First-principles data

| compound | symmetry | measured | functional | mean atomic volume [Å³/atom] |
|---|---|---|---|---|
| monoclinic CsBi4Te6 (caesium bismuth telluride) | C2/m, No. 12 | volume 36.49 Å³/atom (293 K, diffraction) | HSE06 | 38 |
| trigonal TaSi5CGe5 | P3m1, No. 156 | - | PBEsol | 20 |
| ScMnPd2 | P4/mmm | - | LDA | 15 |
| orthorhombic Pt5Au | Cmmm, No. 65 | - | EAM (force field) | 15 |